## MgZnO2 (P3m1), (11-20) surface, 9.9 Å film
HSE06@PBE results
computed min. direct gap: 3.746 eV
experiment: MgZnO2 (alloy, P63mc): band gap 4.5 eV (film)

## SSb4Se3Te2 (No. 8), two-dimensional (2D) nanosheet, number of layers: 1
r²SCAN+D3(BJ) results
computed min. direct gap: 1.113 eV

## SiGe (P3m1)
HSE03 results
computed min. direct gap: 1.456 eV

## S3SeW2 (No. 6)
HSE06@PBE results
computed min. direct gap: 2.008 eV